When PtAl (space group R-3m, no. 166) is calculated with DFT (PBEsol), the mass per unit volume is 12.56 g/cc, the average nearest-neighbor distance is 2.622 angstrom, the lattice parameter along the a axis is 2.897 angstrom, the unit cell dimension c is 12.12 angstrom and the average Pt-site bond length (12 nearest neighbors) is 2.759 angstrom. Experimentally, PtAl (P213) has a density of 12.8 g/cm³ (X-ray).
When WMoO6 (space group C2/m) is calculated with r2SCAN meta-GGA, the mass per unit volume is 5.970 g/cc, the average nearest-neighbor distance is 1.899 angstrom, the lattice parameter along the a axis is 9.082 angstrom, the b is 5.378 angstrom, the unit cell dimension c is 5.239 angstrom and the ∠(a, c) of the conventional cell is 125.2 °.
We ran DFT (PBE) on B4NP3 (space group Pmm2, no. 25) and found that its mass per unit volume is 3.041 g/cc, its average nearest-neighbor distance is 1.784 angstrom, its lattice parameter along the a axis is 3.075 angstrom, its b is 6.169 angstrom, its unit cell dimension c is 4.322 angstrom and its average P-site bond length (4 nearest neighbors) is 1.951 angstrom.
When 4H-SiC (space group P63mc) is calculated with rev-vdW-DF2, the mass per unit volume is 3.182 g/cc, the average nearest-neighbor distance is 1.892 angstrom, the lattice parameter along the a axis is 3.090 angstrom, the unit cell dimension c is 10.12 angstrom and the shortest distance between silicon and a neighbouring atom is 1.891 angstrom. As measured, it has a density of 3.16 g/cm³ (4H) and a = 3.079, c = 10.073 Å (4H).
We ran r2SCAN meta-GGA on YScInN3 (space group Imm2) and found that its mass per unit volume is 6.228 g/cc, its average nearest-neighbor distance is 2.298 angstrom, its lattice parameter along the a axis is 3.322 angstrom, its b is 4.723 angstrom, its unit cell dimension c is 9.879 angstrom and its average In-site bond length (6 nearest neighbors) is 2.366 angstrom.
We ran DFT (PBEsol) on PbCdO2 (space group P4/mmm, no. 123) and found that its mass per unit volume is 9.624 g/cc, its average nearest-neighbor distance is 2.471 angstrom, its lattice parameter along the a axis is 3.503 angstrom, its unit cell dimension c is 4.943 angstrom and its average Pb-site bond length (6 nearest neighbors) is 2.475 angstrom.
When Hf3SiO8 (space group Cmmm, no. 65) is calculated with DFT (PBEsol), the mass per unit volume is 8.589 g/cc, the average nearest-neighbor distance is 1.916 angstrom, the lattice parameter along the a axis is 6.576 angstrom, the b is 6.591 angstrom, the unit cell dimension c is 6.169 angstrom and the average Hf-site bond length (6 nearest neighbors) is 2.069 angstrom.
When Al3BP4 (space group R3m) is calculated with DFT-LDA, the mass per unit volume is 2.491 g/cc, the average nearest-neighbor distance is 2.204 angstrom, the lattice parameter along the a axis is 3.681 angstrom, the unit cell dimension c is 36.74 angstrom and the P-site bond distance averaged over the first neighbor shell is 2.263 angstrom.
When vanadium dioxide (VO2) (space group P21/c, no. 14) is calculated with DFT (PBEsol), the mass per unit volume is 5.099 g/cc, the average nearest-neighbor distance is 1.919 angstrom, the lattice parameter along the a axis is 4.719 angstrom, the b is 4.769 angstrom, the unit cell dimension c is 4.899 angstrom and the ∠(a, c) of the conventional cell is 101.5 °. As measured, it has a density of 4.65 g/cm³ (monoclinic, X-ray density) and a = 5.764, b = 4.539, c = 5.393 Å (monoclinic M1 (low-temperature insulating), 300 K, on the paper's own axes).
We ran DFT (PBEsol) on Ag5NS4Cl2 (space group Amm2) and found that its mass per unit volume is 5.477 g/cc, its average nearest-neighbor distance is 2.207 angstrom, its lattice parameter along the a axis is 7.122 angstrom, its b is 10.84 angstrom, its unit cell dimension c is 5.911 angstrom and its average N-site bond length (4 nearest neighbors) is 1.865 angstrom.
We ran r2SCAN meta-GGA on cubic aluminum fluoride (-1% (001) biaxial strain) and found that its mass per unit volume is 3.061 g/cc, its average nearest-neighbor distance is 1.784 angstrom, its minimum first-shell coordination distance d_min of F is 1.778 angstrom, its distance from fluorine to the furthest atom in its first coordination sphere is 1.801 angstrom and its (001) out-of-plane strain is 0.270 %. Experimentally, unstrained AlF3 (trigonal, R-3c) has a density of 3.1 g/cm³.
We ran PBE+D3(BJ) on bismuth selenide (Bi2Se3) (space group Immm, no. 71) and found that its mass per unit volume is 8.040 g/cc, its average nearest-neighbor distance is 2.939 angstrom, its lattice parameter along the a axis is 4.000 angstrom, its b is 5.962 angstrom, its unit cell dimension c is 22.69 angstrom and its shortest distance between bismuth and a neighbouring atom is 2.884 angstrom. Measurements on Bi2Se3 (paraguanajuatite, R-3m) find a density of 7.68 g/cm³ (single crystal).
When Na4Rh2HgSi (space group R3m) is calculated with DFT-LDA, the mass per unit volume is 6.522 g/cc, the average nearest-neighbor distance is 2.636 angstrom, the lattice parameter along the a axis is 4.542 angstrom, the unit cell dimension c is 22.50 angstrom and the Na-site bond distance averaged over the first neighbor shell is 2.932 angstrom.
When WPtS2Se2 (space group C2/m, no. 12) is calculated with rVV10, the mass per unit volume is 7.798 g/cc, the average nearest-neighbor distance is 2.478 angstrom, the lattice parameter along the a axis is 12.54 angstrom, the b is 3.549 angstrom, the unit cell dimension c is 6.438 angstrom and the ∠(a, c) of the conventional cell is 116.7 °.
We ran DFT (PBE) on ordered Sc0.5Al0.5N (space group P3m1, no. 156) and found that its mass per unit volume is 3.298 g/cc, its average nearest-neighbor distance is 1.953 angstrom, its lattice parameter along the a axis is 3.340 angstrom, its unit cell dimension c is 5.210 angstrom and its average Sc-site bond length (4 nearest neighbors) is 2.068 angstrom.
We ran rev-vdW-DF2 on CZTS (Cu2ZnSnS4) (space group P4mm, no. 99) and found that its mass per unit volume is 4.420 g/cc, its average nearest-neighbor distance is 2.392 angstrom, its lattice parameter along the a axis is 4.658 angstrom, its unit cell dimension c is 7.610 angstrom and its S-site bond distance averaged over the first neighbor shell is 2.357 angstrom. Measurements on Cu2ZnSnS4 (tetragonal) find a density of 4.55 g/cm³ (calculated from X-ray cell).
We ran DFT (PBE) on PdNi6CuIn4 (space group Pmm2, no. 25) and found that its mass per unit volume is 8.225 g/cc, its average nearest-neighbor distance is 2.526 angstrom, its lattice parameter along the a axis is 4.333 angstrom, its b is 5.182 angstrom, its unit cell dimension c is 8.825 angstrom and its average Cu-site bond length (9 nearest neighbors) is 2.639 angstrom.
When SnGe2Se3 (space group Immm, no. 71) is calculated with DFT (PBEsol), the mass per unit volume is 6.018 g/cc, the average nearest-neighbor distance is 2.790 angstrom, the lattice parameter along the a axis is 4.012 angstrom, the b is 5.699 angstrom, the unit cell dimension c is 12.09 angstrom and the average Se-site bond length (6 nearest neighbors) is 2.847 angstrom.
When ZnGeO2 (space group P4/nmm, no. 129) is calculated with rVV10, the mass per unit volume is 4.582 g/cc, the average nearest-neighbor distance is 2.082 angstrom, the lattice parameter along the a axis is 3.878 angstrom, the unit cell dimension c is 8.193 angstrom and the average Zn-site bond length (4 nearest neighbors) is 2.012 angstrom.
We ran PBE+D3(BJ) on ordered MoS1.5Te0.5 (space group Imm2, no. 44) and found that its mass per unit volume is 6.001 g/cc, its average nearest-neighbor distance is 2.450 angstrom, its lattice parameter along the a axis is 3.229 angstrom, its b is 25.67 angstrom, its unit cell dimension c is 5.552 angstrom and its average Mo-site bond length (6 nearest neighbors) is 2.481 angstrom.
When VCo3N (space group Pm-3m, no. 221) (+1.5% (001) biaxial strain) is calculated with DFT (PBE), the mass per unit volume is 7.463 g/cc, the average nearest-neighbor distance is 2.036 angstrom, the minimum first-shell coordination distance d_min of N is 1.857 angstrom, the distance from nitrogen to the furthest atom in its first coordination sphere is 1.903 angstrom and the (001) out-of-plane strain is -0.971 %.
We ran DFT (PBEsol) on Ru4Rh2CoCuAl8 (space group Cmmm, no. 65) and found that its mass per unit volume is 7.601 g/cc, its average nearest-neighbor distance is 2.530 angstrom, its lattice parameter along the a axis is 5.947 angstrom, its b is 11.68 angstrom, its unit cell dimension c is 5.964 angstrom and its average Cu-site bond length (8 nearest neighbors) is 2.601 angstrom.
We ran DFT (PBEsol) on KAgTa2O6 (space group R32, no. 155) and found that its mass per unit volume is 8.094 g/cc, its average nearest-neighbor distance is 2.111 angstrom, its lattice parameter along the a axis is 5.583 angstrom, its unit cell dimension c is 13.79 angstrom and its average K-site bond length (6 nearest neighbors) is 2.747 angstrom.
We ran DFT (PBEsol) on BiSbSe4 (space group P-6m2, no. 187) and found that its mass per unit volume is 6.985 g/cc, its average nearest-neighbor distance is 2.890 angstrom, its lattice parameter along the a axis is 3.907 angstrom, its unit cell dimension c is 11.63 angstrom and its average Se-site bond length (6 nearest neighbors) is 3.021 angstrom.
We ran DFT (PBEsol) on rock-salt lanthanum nitride (-2.4% [001] uniaxial strain) and found that its mass per unit volume is 7.095 g/cc, its average nearest-neighbor distance is 2.561 angstrom, its minimum first-shell coordination distance d_min of N is 2.561 angstrom, its distance from nitrogen to the furthest atom in its first coordination sphere is 2.643 angstrom and its average transverse strain is 0.732 %. In the lab, unstrained LaN (cubic, Fm-3m) shows a density of 6.85 g/cm³ (theoretical (fully dense) density).
When HfSi4C5 (space group P3m1, no. 156) is calculated with DFT (PBE), the mass per unit volume is 4.999 g/cc, the average nearest-neighbor distance is 1.926 angstrom, the lattice parameter along the a axis is 3.190 angstrom, the unit cell dimension c is 13.23 angstrom and the average Hf-site bond length (4 nearest neighbors) is 2.116 angstrom.
We ran DFT (PBEsol) on PbSb2O6-type SrSb2O6 (space group P-31m) and found that its mass per unit volume is 5.412 g/cc, its average nearest-neighbor distance is 2.066 angstrom, its lattice parameter along the a axis is 5.304 angstrom, its unit cell dimension c is 5.378 angstrom and its average Sr-site bond length (6 nearest neighbors) is 2.540 angstrom. Measurements on SrSb2O6 (P-31m) find a = 5.272, c = 5.366 Å.
We ran DFT (PBE) on ruthenium monosilicide (RuSi) (space group Pnma, no. 62) and found that its mass per unit volume is 7.854 g/cc, its average nearest-neighbor distance is 2.453 angstrom, its lattice parameter along the a axis is 5.772 angstrom, its b is 2.971 angstrom, its unit cell dimension c is 6.369 angstrom and its shortest distance between ruthenium and a neighbouring atom is 2.453 angstrom. Measurements on RuSi (FeSi type, P213) find a density of 8.25 g/cm³.
We ran rev-vdW-DF2 on Pb2TiTaO6 (space group P4/mmm, no. 123) and found that its mass per unit volume is 9.493 g/cc, its average nearest-neighbor distance is 2.147 angstrom, its lattice parameter along the a axis is 4.009 angstrom, its unit cell dimension c is 8.044 angstrom and its average Ti-site bond length (5 nearest neighbors) is 2.006 angstrom.
When PtBiTe (space group P213) (-0.5% biaxial strain in the (001) plane) is calculated with DFT (PBE), the mass per unit volume is 11.46 g/cc, the average nearest-neighbor distance is 2.779 angstrom, the minimum first-shell coordination distance d_min of Bi is 2.819 angstrom, the distance from bismuth to the furthest atom in its first coordination sphere is 3.016 angstrom and the (001) out-of-plane strain is 0.442 %. In the lab, unstrained PtBiTe (maslovite, Pa-3) shows a density of 11.81 g/cm³.
When Ti3Co3PbSi2 (space group P-62m, no. 189) is calculated with r2SCAN meta-GGA, the mass per unit volume is 7.513 g/cc, the average nearest-neighbor distance is 2.382 angstrom, the lattice parameter along the a axis is 6.168 angstrom, the unit cell dimension c is 3.916 angstrom and the average Pb-site bond length (9 nearest neighbors) is 2.691 angstrom.
We ran DFT (PBEsol) on SrEuMg4Sb4 (space group P2/m, no. 10) and found that its mass per unit volume is 4.716 g/cc, its average nearest-neighbor distance is 2.940 angstrom, its lattice parameter along the a axis is 7.630 angstrom, its b is 4.694 angstrom, its unit cell dimension c is 8.099 angstrom and its ∠(a, c) of the conventional cell is 90.07 °.